Calculated properties

anisotropic Eliashberg theory in PBEsol predicts that La5AcIn2 (space group I4/mmm) has a Tc obtained by solving the anisotropic Eliashberg equations of 9.6 K.
anisotropic Eliashberg theory in PBEsol gives the rhodium sulfide Rh2S (space group #225) a Tc obtained by solving the anisotropic Eliashberg equations of 8.0 K.
anisotropic Eliashberg theory in PBEsol predicts that the Li-In compound Li3In2 (space group #166) has a Tc obtained by solving the anisotropic Eliashberg equations of 0.0 K.
anisotropic Eliashberg theory in PBEsol gives the iridium gallium germanide Ir2GaGe3 (space group #115) a Tc obtained by solving the anisotropic Eliashberg equations of 9.6 K.
anisotropic Eliashberg theory in PBEsol gives the hafnium antimonide HfSb2 (space group #140) a Tc obtained by solving the anisotropic Eliashberg equations of 0.0 K.
anisotropic Eliashberg theory in PBEsol gives ordered LiGe0.5Si0.5 (space group #123) a Tc obtained by solving the anisotropic Eliashberg equations of 4.1 K.
anisotropic Eliashberg theory in PBEsol gives ordered K0.5Na0.5 (space group #194) a Tc obtained by solving the anisotropic Eliashberg equations of 0.0 K.
anisotropic Eliashberg theory in PBEsol predicts that the calcium ruthenium arsenide CaRu2As2 (space group #139) has a Tc obtained by solving the anisotropic Eliashberg equations of 0.0 K.
anisotropic Eliashberg theory in PBEsol predicts that ScMg6 (space group R-3m) has a Tc obtained by solving the anisotropic Eliashberg equations of 0.0 K.
anisotropic Eliashberg theory in PBEsol gives the scandium zirconium silicide ScZrSi2 (space group #38) a Tc obtained by solving the anisotropic Eliashberg equations of 0.0 K.
anisotropic Eliashberg theory in PBEsol predicts that LaPdIn2 (space group Cmcm) has a Tc obtained by solving the anisotropic Eliashberg equations of 3.3 K.
anisotropic Eliashberg theory in PBEsol gives OsAl (space group Pm-3m) a Tc obtained by solving the anisotropic Eliashberg equations of 0.6 K. Measurements on OsAl (Pm-3m) find a superconducting temperature of 0.39 K.
anisotropic Eliashberg theory in PBEsol predicts that the rhodium iridium oxide Rh2IrO6 (space group #12) has a Tc obtained by solving the anisotropic Eliashberg equations of 0.0 K.
anisotropic Eliashberg theory in PBEsol gives AsPb4Se3 (space group #166) a Tc obtained by solving the anisotropic Eliashberg equations of 3.7 K.
anisotropic Eliashberg theory in PBEsol gives the thorium telluride ThTe (space group #187) a Tc obtained by solving the anisotropic Eliashberg equations of 0.0 K.
anisotropic Eliashberg theory in PBEsol gives BNb3Re3Si2 (space group #189) a Tc obtained by solving the anisotropic Eliashberg equations of 5.5 K.
anisotropic Eliashberg theory in PBEsol predicts that the thallium lead selenide TlPb3Se4 (space group #221) has a Tc obtained by solving the anisotropic Eliashberg equations of 8.0 K.
anisotropic Eliashberg theory in PBEsol predicts that the sodium calcium gold phosphide NaCaAu2P2 (space group #164) has a Tc obtained by solving the anisotropic Eliashberg equations of 0.0 K.
anisotropic Eliashberg theory in PBEsol predicts that ReTc3 (space group P63/mmc) has a Tc obtained by solving the anisotropic Eliashberg equations of 9.0 K.
anisotropic Eliashberg theory in PBEsol predicts that the Sc-Tc compound ScTc2 (space group #227) has a Tc obtained by solving the anisotropic Eliashberg equations of 13.4 K. Measurements on ScTc2 (P63/mmc) find a superconducting temperature of 10.9 K.
anisotropic Eliashberg theory in PBEsol predicts that the Mg-Rh-Tl compound MgRh2Tl (space group #225) has a Tc obtained by solving the anisotropic Eliashberg equations of 0.0 K.
anisotropic Eliashberg theory in PBEsol predicts that the indium selenide In3Se4 (space group #166) has a Tc obtained by solving the anisotropic Eliashberg equations of 0.4 K.
anisotropic Eliashberg theory in PBEsol predicts that the zirconium niobium boride ZrNbB2 (space group #38) has a Tc obtained by solving the anisotropic Eliashberg equations of 0.0 K.
anisotropic Eliashberg theory in PBEsol gives CN3Zr4 (space group #123) a Tc obtained by solving the anisotropic Eliashberg equations of 6.5 K.
anisotropic Eliashberg theory in PBEsol gives B2 CuZn a Tc obtained by solving the anisotropic Eliashberg equations of 0.0 K.
anisotropic Eliashberg theory in PBEsol predicts that NbGeSb (space group P4/nmm) has a Tc obtained by solving the anisotropic Eliashberg equations of 0.0 K.
anisotropic Eliashberg theory in PBEsol gives the cobalt nickel silicide CoNiSi4 (space group #123) a Tc obtained by solving the anisotropic Eliashberg equations of 0.0 K.
anisotropic Eliashberg theory in PBEsol predicts that the Li-Ca-Ce-Ir compound LiCaCeIr3 (space group #160) has a Tc obtained by solving the anisotropic Eliashberg equations of 1.9 K.
anisotropic Eliashberg theory in PBEsol predicts that ordered Ba0.5Sr0.5 (space group #221) has a Tc obtained by solving the anisotropic Eliashberg equations of 0.0 K.
anisotropic Eliashberg theory in PBEsol gives LiIrBe2 (space group Fm-3m) a Tc obtained by solving the anisotropic Eliashberg equations of 1.0 K.
anisotropic Eliashberg theory in PBEsol gives Ag2HgZn (space group P4/mmm) a Tc obtained by solving the anisotropic Eliashberg equations of 0.1 K.
anisotropic Eliashberg theory in PBEsol gives the niobium nitride Nb2N3 (space group #115) a Tc obtained by solving the anisotropic Eliashberg equations of 4.9 K.